Computed values

Within DFT-PBEsol, cristobalite-type AlPO4 [I-4] (using the AlAsO4 cell parameters) (remark: doubtful) is found to have a nearest-neighbor distance averaged over all atoms of 1.568 Å.

Within r2SCAN+SOC, cubic Cs2SnBr6 [Fm-3m] (remark: without LO-TO splitting) is found to have a highest-frequency Γ mode without LO–TO splitting of 207 1/cm. Measurements on it find a highest zone-centre phonon of 222 cm⁻¹ (298 K, nu3 (t1u) mode).

Within MACE-MPA-0 (machine-learned potential), orthorhombic NbTi3O8 [Cmmm] is found to have a lowest ω_opt(Γ) (< 0 if imaginary) of -41.22 1/cm.

ε-Ti2N [P42/mnm] ((001) biaxial strain, ε_∥ = -2.4%, ε_⊥ = 0) was studied in DFT (LDA), where its DOS near E_F (about ±0.2 eV) equals 0.469 states/eV per atom, its elastic strain energy equals 26.14 meV atom⁻¹ and its mean in-plane stress (negative in compression) equals -15.29 GPa.

Within DFT-PBE, matlockite-type BaFCl [P4/nmm] is found to have a calculated band gap E_g of 5.44 eV.

Within DFT-PBEsol, cubic Ba2CaWO6 is found to have an a-axis lattice constant of 8.387 Å, a calculated density of 6.694 g/cm3, a nearest-neighbor distance averaged over all atoms of 2.171 Å, a min. Ca–1NN distance of 2.265 Å and a maximum first-shell Ca–neighbour separation r_max of 2.265 Å. As measured, it has a = 8.388 Å.

Within SevenNet-0 (machine-learned potential), monoclinic Hf2Zr3Ti2N7 [C2/m] (uniaxially strained by -3% along [001]) is found to have an average volume per atom of 11.2 Å3/atom.

Within DFT-PBEsol, tetragonal Ga2NP [P4/mmm] is found to have a ΔE_f of 0.27 eV per atom.

A nanosheet of ordered Hf0.5Zr0.5S2 (uniaxially strained by +3.6% along a shortest lattice vector, transverse dimensions unchanged) was studied in DFT-r2SCAN, where its ionisation energy equals 6.80 eV.

rhombohedral LuAuPF [R3m] was studied in DFT-PBE, where its calculated density equals 10.21 g/cm3, its nearest-neighbor distance averaged over all atoms equals 2.397 Å, its a-axis lattice constant equals 4.094 Å, its lattice parameter c equals 14.18 Å and its average of the 4 shortest interatomic distances from the Au site equals 2.473 Å.

Within MACE-MPA-0 (machine-learned potential), orthorhombic ordered HfSn0.5Ge0.5O4 [Immm] (at 10 GPa) is found to have an average volume per atom of 11.4 Å3/atom.

Within PW91+U, a nanosheet of NiF2 is found to have a lowest ω_opt(Γ) (< 0 if imaginary) of 290.9 1/cm.

Within rigid-ion Morse (force field), monoclinic ordered Mg0.4Zn0.6O [Cm] (uniaxially strained by +0.5% along [100]) is found to have an elastic strain energy of 0.130 meV atom⁻¹ and a stress along the uniaxial loading direction (positive for tension) of 0.707 GPa.

Within DFT-PBE, B2 PtAl [Pm-3m] (+1.5% biaxial strain in the (001) plane, other dimensions held) is found to have a nearest-neighbor distance averaged over all atoms of 2.703 Å, a min. Pt–1NN distance of 2.703 Å and a maximum first-shell Pt–neighbour separation r_max of 2.703 Å.

farringtonite Mg3P2O8 [P21/c] (+1.5% shear strain between [100] and [010]) was studied in HSE06@PBE, where its calculated band gap E_g equals 6.91 eV.

Within PBE+D3(BJ), MoVS4 [P-6m2] (+1% biaxial strain in the (0001) plane) is found to have a net magnetic moment μ of 0.13 μB per atom.

orthorhombic RuAsSb [Pmn21] was studied in PET-OMat-S (machine-learned potential), where its modulus of rigidity (Hill average) equals 76.45 GPa, its polycrystalline Young's modulus (Hill) equals 191.2 GPa, its VRH Poisson's ratio equals 0.251, its polycrystalline longitudinal elastic wave velocity v_l equals 5.208 km s⁻¹, its S-wave velocity of the polycrystalline material equals 3.004 km s⁻¹ and its Debye temperature from elastic constants equals 369.2 K.

CaZn2P2 [P-3m1] (+1.5% biaxial strain in the (11-20) plane) was studied in DFT-PBEsol, where its lowest ω_opt(Γ) (< 0 if imaginary) equals 86.95 1/cm.

Within EAM (force field), cubic Mo3Ag [Pm-3n] is found to have a modulus of rigidity (Hill average) of 113.5 GPa, a polycrystalline Young's modulus (Hill) of 295.8 GPa, a C11 of 440.2 GPa, a C12 of 154.1 GPa and a C44 of 97.21 GPa.

Within MACE-MPA-0 (machine-learned potential), PbIn2O4 [Cc] is found to have a modulus of rigidity (Hill average) of 14.44 GPa, a polycrystalline Young's modulus (Hill) of 37.82 GPa, a VRH Poisson's ratio of 0.310, a polycrystalline longitudinal elastic wave velocity v_l of 2.929 km s⁻¹, a S-wave velocity of the polycrystalline material of 1.537 km s⁻¹ and a Debye temperature from elastic constants of 190.3 K.

Within GFN1-xTB (tight binding), orthorhombic ordered Si0.5Ge0.5 [Pmma] is found to have a lowest ω_opt(Γ) (< 0 if imaginary) of 83.60 1/cm.

orthorhombic TaW7N8 [Fmm2] (using the TaNb7N8 cell parameters) was studied in DFT-PBEsol, where its nearest-neighbor distance averaged over all atoms equals 2.208 Å and its average of the 6 shortest interatomic distances from the W site equals 2.215 Å.

Within WC, tetragonal Mn2AuZn [P4/mmm] (uniaxially strained by +1.5% along [110]) (remark: not the ground state) is found to have a net magnetic moment μ of 1.91 μB per atom.

Within DFT-PBE, wurtzite AlN (biaxial ε_∥ = -1.6%, (10-10) plane) is found to have a static k value of 8.6. Experiment gives unstrained AlN (wurtzite, P63mc) a static permittivity of 8.5 (approximate).